Simulation summary

According to PBE, Ba2ZrSnO6 (P4/mmm) (remark: doubtful: it includes the strain energy of another functional's geometry) has a formation energy of -2.7 eV per atom.

According to rVV10, GeBi3InTe7 (P3m1) (at 1 GPa) has a volume change of -2.613 %.

According to r2SCAN, Ti3SiGe4 (P3m1) (remark: doubtful: the gap is so narrow that the bands may be inverted) has a conduction-band effective mass of 3.07 m0.

At the vdW-DF-C09 level, La2CoSnO6 (P4/mmm) (at 9 GPa) (remark: doubtful) shows a magnetization M of 0.0 μB per atom.

According to LDA, Zn2SiGeP4 (Pc) has a volume per atom of 19 Å³/atom.

At the r2SCAN level, ordered Mg0.75Cd0.25O (Pm-3m) (+1% biaxial strain in the (001) plane) shows a volume per atom of 11 Å³/atom.

At the rigid-ion Morse (force field) level, rutile germania shows a bulk elastic modulus of 282 GPa. In experiments on GeO2 (P42/mnm), the bulk modulus is 258 GPa (rutile, K' fixed at 7).

At the LDA level, ordered TiSSe0.75Te0.25 (P3m1) shows a computed energy gap of 0.0 eV.

According to PBEsol, a sheet of SnGeBi4Te8 (remark: doubtful: the k-points may have missed a band edge, or a crossing of bands) has an ionization potential (IP) of 5.1 eV.

According to PBE, Mo4CoNi (R-3m) (at 1.5 GPa) has a N(E) within ~0.2 eV of EF of 1.273 states/eV per atom.

At the PBE level, Cd3Ga2SnO8 (Cm) shows a volume per atom of 13 Å³/atom.

According to PBE+D3(BJ), MoSeTe (P63mc) has a volume per atom of 22 Å³/atom.

According to PBEsol, LuScSi2O7 (C2) has a shortest bond length from Si to its first coordination sphere of 1.631 angstrom and a distance from Si to its farthest first-shell neighbor of 1.643 angstrom.

According to SevenNet-0 (machine-learned potential), ordered NiGe0.5Si0.5 (Pmc21) (remark: without LO-TO splitting) has a highest-frequency Γ mode without LO–TO splitting of 336 1/cm.

According to PET-OMat-S (machine-learned potential), LaMnCuGe2 (I-4m2) has a volume per atom of 19 Å³/atom.

At the PBE level, wurtzite indium(III) phosphide shows a computed Eg (direct) of 0.534 eV. Experimentally, InP (P63mc) has a band gap of 1.42 eV (nanostructure, 300 K, photoluminescence).

According to PBE+D3, a sheet of TeI has a conduction-band effective mass of 0.21 m0.

At the SevenNet-l3i5+D3(BJ) (machine-learned potential) level, ferroelectric lithium tantalate (R3c) (+2.4% biaxial strain in the (0001) plane, other dimensions held) (remark: without LO-TO splitting) shows a highest-frequency Γ mode without LO–TO splitting of 890 1/cm.

According to PET-OMAD-S (machine-learned potential), ordered MgS0.25Se0.25Te0.5 (R3m) has an elastic stiffness constant C44 of 11.19 GPa, a Poisson's ratio (Voigt–Reuss–Hill average) of 0.354, a longitudinal wave speed cL in a polycrystal of 4.182 km/s, a transverse wave speed cT in a polycrystalline solid of 1.990 km/s and an elastic-constant Debye temperature TD of 218.0 K.

At the PBE level, La3ScO6 (R-3) (-1% biaxial strain in the (11-20) plane) shows a volume per atom of 17 Å³/atom.

According to r2SCAN, ordered Ga0.25Al0.75N (P-4m2) (-2.4% biaxial strain in the (110) plane) has a conduction-band effective mass of 0.38 m0.

At the PBEsol level, AgBeN (P21/c) shows a bulk elastic modulus of 117 GPa.

According to rev-vdW-DF2, GaAl2N2As (I-4m2) has a formation energy of -0.6 eV per atom.

At the EAM (force field) level, PdNiAg2 (Pmmm) (-0.8% biaxial strain in the (010) plane) shows an energy difference ΔE with respect to the unstrained lattice of 0.722 meV per atom and a half-trace of the in-plane stress tensor (compression negative) of -0.978 GPa.

At the PBEsol level, rocksalt sodium bromide (-3.6% biaxial strain in the (001) plane) (remark: without LO-TO splitting) shows a highest-frequency Γ mode without LO–TO splitting of 180 1/cm. In the lab, NaBr (Fm-3m) shows a highest zone-centre phonon of 135 cm⁻¹ (film, far-infrared transmission).

According to PBEsol, SnPt3 (Pm-3m) (on the lattice of VPt3) has a lowest optical phonon frequency at Γ (imaginary shown as negative) of 125.3 1/cm.

According to MACE-MPA-0 (machine-learned potential), GaAl5N3P3 (Cm) (-0.5% biaxial strain in the (001) plane) has an energy difference ΔE with respect to the unstrained lattice of 0.353 meV per atom and a half-trace of the in-plane stress tensor (compression negative) of -0.752 GPa.

According to PBE, cubic perovskite CsCdF3 (Pm-3m) (+1.2% shear strain between [001] and [110]) has an energy difference ΔE with respect to the unstrained lattice of 0.174 meV per atom and a tangential stress of 0.244 GPa.

At the PBE level, TeMoO6 (P4mm) (remark: doubtful) shows a lowest optical phonon frequency at Γ (imaginary shown as negative) of -102.7 1/cm.

According to SevenNet-l3i5 (machine-learned potential), Cr2SbP2 (P63/mmc) (remark: doubtful: it includes the strain energy of another functional's geometry) has a formation energy of 0.0 eV per atom.

At the MACE-MPA-0 (machine-learned potential) level, ordered RuGe0.5Si0.5 (P4/mmm) (+1% biaxial strain in the (110) plane) shows an energy difference ΔE with respect to the unstrained lattice of 2.877 meV per atom and a half-trace of the in-plane stress tensor (compression negative) of 3.382 GPa.

At the optB88-vdW level, HfZr2Ti3N6 (Cm) (-1.5% biaxial strain in the (001) plane) shows a N(E) within ~0.4 eV of EF of 0.364 states/eV per atom.